{"formula": "Ni2SbTe2", "sg": "P63/mmc", "xc": "PBEsol + SOC", "ρ (I ∥ a) at 300 K [μΩ cm]": 18, "electrical resistivity along the c axis at 300 K [μΩ cm]": 34}
{"formula": "ZrTc2", "sg": "P63/mmc", "xc": "r2SCAN meta-GGA", "ρ (I ∥ a) at 300 K [μΩ cm]": 94, "electrical resistivity along the c axis at 300 K [μΩ cm]": 81}
{"formula": "Hf3C2N", "sg": "#164", "xc": "PBEsol + SOC", "ρ (I ∥ a) at 300 K [μΩ cm]": 8.8, "electrical resistivity along the c axis at 300 K [μΩ cm]": 14}
{"formula": "vulcanite CuTe", "sg": "#59", "xc": "PBEsol + SOC", "ρ (I ∥ a) at 300 K [μΩ cm]": 22, "resistivity ρb at T = 300 K [μΩ cm]": 22, "electrical resistivity along the c axis at 300 K [μΩ cm]": 270}
{"formula": "MgZn2-type Na2Cs", "xc": "r2SCAN meta-GGA", "ρ (I ∥ a) at 300 K [μΩ cm]": 34, "electrical resistivity along the c axis at 300 K [μΩ cm]": 37}
{"formula": "Al5Cu5Ca2", "sg": "#47", "xc": "r2SCAN meta-GGA", "ρ (I ∥ a) at 300 K [μΩ cm]": 10, "resistivity ρb at T = 300 K [μΩ cm]": 16, "electrical resistivity along the c axis at 300 K [μΩ cm]": 15}
{"formula": "gamma-Rh2SrAs2", "xc": "r2SCAN meta-GGA", "ρ (I ∥ a) at 300 K [μΩ cm]": 51, "electrical resistivity along the c axis at 300 K [μΩ cm]": 51}
{"formula": "Zn11Y3", "sg": "#71", "xc": "r2SCAN meta-GGA", "ρ (I ∥ a) at 300 K [μΩ cm]": 20, "resistivity ρb at T = 300 K [μΩ cm]": 44, "electrical resistivity along the c axis at 300 K [μΩ cm]": 40}
{"formula": "Al3Ru4Zr", "sg": "#123", "xc": "r2SCAN meta-GGA", "ρ (I ∥ a) at 300 K [μΩ cm]": 15, "electrical resistivity along the c axis at 300 K [μΩ cm]": 15}
{"formula": "Al3PtCa3Ge2", "sg": "#189", "xc": "PBEsol + SOC", "ρ (I ∥ a) at 300 K [μΩ cm]": 27, "electrical resistivity along the c axis at 300 K [μΩ cm]": 40}
{"formula": "InPd2La2", "sg": "#127", "xc": "r2SCAN meta-GGA", "ρ (I ∥ a) at 300 K [μΩ cm]": 60, "electrical resistivity along the c axis at 300 K [μΩ cm]": 54}
{"formula": "Ti6Si2B", "sg": "P-62m", "xc": "r2SCAN meta-GGA", "ρ (I ∥ a) at 300 K [μΩ cm]": 65, "electrical resistivity along the c axis at 300 K [μΩ cm]": 13}
{"formula": "shandite Sn2Ni3S2", "xc": "r2SCAN meta-GGA", "ρ (I ∥ a) at 300 K [μΩ cm]": 29, "electrical resistivity along the c axis at 300 K [μΩ cm]": 71, "expt.": "resistivity 40 μΩ cm (polycrystal, 98% dense, 300 K, Linseis LSR3-800)"}
{"formula": "Mo3Nb2Ta", "sg": "#123", "xc": "r2SCAN meta-GGA", "ρ (I ∥ a) at 300 K [μΩ cm]": 4.7, "electrical resistivity along the c axis at 300 K [μΩ cm]": 5.7}
{"formula": "In8Mg3Ba3", "sg": "#71", "xc": "r2SCAN meta-GGA", "ρ (I ∥ a) at 300 K [μΩ cm]": 38, "resistivity ρb at T = 300 K [μΩ cm]": 60, "electrical resistivity along the c axis at 300 K [μΩ cm]": 29}
{"formula": "WTa", "sg": "#74", "xc": "r2SCAN meta-GGA", "ρ (I ∥ a) at 300 K [μΩ cm]": 7.0, "resistivity ρb at T = 300 K [μΩ cm]": 7.8, "electrical resistivity along the c axis at 300 K [μΩ cm]": 11}